BO₃W (space group P6₃/m) | r2SCAN+U | volume per atom 11.8 A^3/atom
P₂Sc₃Te (space group P6₃/mmc) | r2SCAN+rVV10 | volume per atom 20.6 A^3/atom
GaO₃Sc (space group I4̄m2) | DFT (r2SCAN) | volume per atom 11.6 A^3/atom
BeF₄Na₂ (space group Cmcm) | DFT (r2SCAN) | volume per atom 11.7 A^3/atom; vs expt.: BeF4Na2 (P21/c): volume 12.51 Å³/atom (diffraction)
B₆ScYZr (space group P6mm) | DFT (r2SCAN) | volume per atom 10.8 A^3/atom
HfTaCP (space group P63mc) | DFT (r2SCAN) | volume per atom 14.2 A^3/atom
BeMoSi (space group Fdd2) | DFT (PBEsol) | volume per atom 12.2 A^3/atom
BeSiTh (space group P6₃/mmc) | DFT (r2SCAN) | volume per atom 19.1 A^3/atom